Computed values

Task: estimate the MACE-MPA-0 (machine-learned potential) result for Ga₄AlIn₃Sb₈ (No. 160).
Answer: GH 21.82 GPa, Young's modulus (Voigt–Reuss–Hill average) 56.51 GPa, elastic tensor component C11 80.71 GPa, elastic tensor component C12 30.86 GPa, elastic tensor component C13 25.53 GPa and elastic tensor component C33 87.67 GPa

Task: estimate the GFN1-xTB (tight binding) result for zinc-blende GaAs (F-43m).
Answer: GH 29.88 GPa, Young's modulus (Voigt–Reuss–Hill average) 76.03 GPa, elastic tensor component C11 83.83 GPa, elastic tensor component C12 41.56 GPa and elastic tensor component C44 37.68 GPa
Experiment gives it a shear modulus of 46.6 GPa, a Young's modulus of 116 GPa, a C11 of 119 GPa (cubic, 298 K), a C12 of 53.72 GPa (β-ZnS type, single crystal, 298 K) and a C44 of 59.4 GPa (zinc blende).

Q: What does PET-MAD-S 1.6 (machine-learned potential) give for Hg₅S₃Se₂ (No. 160)?
A: The GH is 12.97 GPa, the Young's modulus (Voigt–Reuss–Hill average) is 35.84 GPa, the elastic tensor component C11 is 68.56 GPa, the elastic tensor component C12 is 44.30 GPa, the elastic tensor component C13 is 36.55 GPa and the elastic tensor component C33 is 80.97 GPa.

Task: estimate the DFT (PBEsol) result for galena (PbS) (started as R3m).
Answer: GH 33.25 GPa, Young's modulus (Voigt–Reuss–Hill average) 84.28 GPa, elastic tensor component C11 149.5 GPa, elastic tensor component C12 15.82 GPa and elastic tensor component C44 19.98 GPa
When PbS (Fm-3m) is measured, the shear modulus is 31.9 GPa (galena, 298 K, Voigt-Reuss-Hill average), the Young's modulus is 70.2 GPa (300 K, from measured sound speeds, ultrasonic pulse-echo), the C11 is 127 GPa (rock salt, 300 K), the C12 is 29.8 GPa (300 K) and the C44 is 24.8 GPa (cubic).

Q: What does PET-OMAD-S (machine-learned potential) give for In2TeS (R-3m)?
A: The GH is 17.50 GPa, the Young's modulus (Voigt–Reuss–Hill average) is 47.22 GPa, the elastic tensor component C11 is 75.84 GPa, the elastic tensor component C12 is 43.17 GPa, the elastic tensor component C13 is 41.42 GPa and the elastic tensor component C33 is 68.05 GPa.

Task: estimate the MACE-MPA-0 (machine-learned potential) result for Mg₅ZnS₆ (No. 123).
Answer: GH 46.95 GPa, Young's modulus (Voigt–Reuss–Hill average) 115.6 GPa, elastic tensor component C11 140.7 GPa, elastic tensor component C12 34.68 GPa, elastic tensor component C13 43.41 GPa and elastic tensor component C33 120.5 GPa

Q: What does rSCAN give for Ca₃PbSe (No. 221) (at 1 GPa) (remark: doubtful: differences from other cells or methods may come from unequal k-meshes, smearings or other settings)?
A: The GH is 24.64 GPa, the Young's modulus (Voigt–Reuss–Hill average) is 60.15 GPa, the elastic tensor component C11 is 96.82 GPa, the elastic tensor component C12 is 5.47 GPa, the elastic tensor component C44 is 15.87 GPa and the ν_VRH is 0.221.

Task: estimate the DFT (PBE) result for Sc₃AlN₄ (No. 187).
Answer: GH 73.98 GPa, Young's modulus (Voigt–Reuss–Hill average) 193.2 GPa, ν_VRH 0.305, polycrystalline longitudinal sound velocity 8.638 km s⁻¹ and transverse acoustic velocity vT in polycrystalline form 4.571 km s⁻¹

Task: estimate the rev-vdW-DF2 result for Sb₂S₃ (No. 166).
Answer: GH 26.58 GPa, Young's modulus (Voigt–Reuss–Hill average) 65.52 GPa, elastic tensor component C11 99.77 GPa, elastic tensor component C12 27.68 GPa and elastic tensor component C13 23.71 GPa

Q: What does DFT (r2SCAN) give for Cd₅HgS₅Se (No. 157)?
A: The GH is 16.16 GPa, the Young's modulus (Voigt–Reuss–Hill average) is 44.40 GPa, the elastic tensor component C11 is 81.19 GPa, the elastic tensor component C12 is 50.28 GPa and the elastic tensor component C13 is 42.85 GPa.

Task: estimate the SevenNet-l3i5 (machine-learned potential) result for ZrVN₂ (No. 164).
Answer: GH 100.3 GPa, Young's modulus (Voigt–Reuss–Hill average) 271.0 GPa, elastic tensor component C11 392.6 GPa, elastic tensor component C12 208.6 GPa, elastic tensor component C13 244.0 GPa and elastic tensor component C33 653.0 GPa

Q: What does PET-MAD-S 1.6 (machine-learned potential) give for TiSi (No. 65)?
A: The GH is 56.86 GPa, the Young's modulus (Voigt–Reuss–Hill average) is 149.3 GPa, the ν_VRH is 0.313, the polycrystalline longitudinal sound velocity is 6.931 km s⁻¹, the transverse acoustic velocity vT in polycrystalline form is 3.618 km s⁻¹ and the θD from the mean sound velocity is 494.0 K.
Measurements on TiSi (Pnma) find a Young's modulus of 214.84 GPa.

Q: What does MACE-MPA-0 (machine-learned potential) give for TiMoAl₄ (No. 38)?
A: The GH is 59.75 GPa, the Young's modulus (Voigt–Reuss–Hill average) is 157.0 GPa, the ν_VRH is 0.314, the polycrystalline longitudinal sound velocity is 6.974 km s⁻¹, the transverse acoustic velocity vT in polycrystalline form is 3.633 km s⁻¹ and the θD from the mean sound velocity is 486.6 K.

Task: estimate the PBE+D4 result for Zn₂SSe (No. 115).
Answer: GH 29.99 GPa, Young's modulus (Voigt–Reuss–Hill average) 78.76 GPa, elastic tensor component C11 118.5 GPa, elastic tensor component C12 33.88 GPa and elastic tensor component C13 57.77 GPa

Task: estimate the MACE-MPA-0 (machine-learned potential) result for AgCuAsS3 (Cc).
Answer: GH 15.09 GPa, Young's modulus (Voigt–Reuss–Hill average) 40.76 GPa, ν_VRH 0.350, polycrystalline longitudinal sound velocity 3.805 km s⁻¹, transverse acoustic velocity vT in polycrystalline form 1.826 km s⁻¹ and θD from the mean sound velocity 221.8 K

Task: estimate the SevenNet-0+D3(BJ) (machine-learned potential) result for In₂GaAlS₆ (No. 187).
Answer: GH 18.32 GPa, Young's modulus (Voigt–Reuss–Hill average) 50.92 GPa, elastic tensor component C11 92.32 GPa, elastic tensor component C12 76.69 GPa, elastic tensor component C13 57.60 GPa and elastic tensor component C33 127.0 GPa